Computed values

HSE06 run on TiO2 [P42/nmc] finished: calculated smallest direct gap = 3.974 eV; vs lab value: TiO2 (anatase, I41/amd): smallest direct gap = 3.98 eV (experiment quoted from earlier work)
revPBE run on zinc blende LiBr (remark: doubtful: it includes the strain energy of another functional's geometry) finished: energy relative to the rocksalt structure = -53.02 meV/atom